Calculated properties

[DFT-PBEsol] trigonal GaIn2As2Sb (No. 156): volume = 28.4 Å3/atom
[DFT (LDA)] ZrTi2N3 (I4/mmm), W substituting for Ti, 1 in 10 (remark: doubtful: it includes the strain energy of another functional's geometry): energy of substitution = 3.44 eV
[PBE+D3(BJ)] Al (Fm-3m), neutral Al vacancy, 27-atom cell, from the pure elements (remark: doubtful: it includes the strain energy of another functional's geometry): defect formation enthalpy ΔH_f = 0.94 eV [experiment: Al (fcc, Fm-3m): vacancy formation energy 0.68 eV (muon trapping)]
[PET-OMat-S (machine-learned potential)] tetragonal NiCoFe2 (No. 123) (remark: without LO-TO splitting): maximum zone-center phonon frequency (no LO-TO splitting) = 253 cm⁻¹
[DFT-PBEsol] full-Heusler SnMnNi2(110) surface, 6.3 Å film: magnetic moment = 1.10 Bohr magnetons per atom
[WC] Ti5Ge3 (P63/mcm), Hf substituting for Ti (8-fold site), 1 in 20 (remark: doubtful: it includes the strain energy of another functional's geometry): energy of substitution = 0.57 eV
[PET-OMat-S (machine-learned potential)] rhombohedral HfZnO3(11-20) surface (No. 161), 5.3 Å film: γ_surf = 1.19 J/m²
[DFT (r2SCAN)] Nb6AlGa (Pm-3): lattice parameter along the a axis = 5.168 Å, crystal density = 7.870 g cm⁻³, average nearest-neighbor distance ⟨d_NN⟩ = 2.634 Å, average distance from Ga to its 12 nearest neighbors = 2.897 Å
[DFT-PBE] orthorhombic CSi2(110) surface (No. 74), 11.3 Å film (remark: doubtful: it includes the strain energy of another functional's geometry): γ_surf = 1.13 J/m²
[DFT-PBE] orthorhombic Si3C2Ge(110) surface (No. 20), 9.1 Å film: valence band maximum below the vacuum level = 4.63 eV
[WC] H4NF phase I, N-site S (S_N), 1 in 6 (remark: doubtful): total spin moment m_s of the cell = 0.333 μB, largest local magnetic moment (spin contribution) = 0.013 μB
[DFT-PBEsol] alpha-germanium monosulfide: theoretical smallest valence-to-conduction band gap at the same k-point = 1.103 eV [experiment: smallest direct gap 1.7 eV (single crystal, 20 K, photoreflectance)]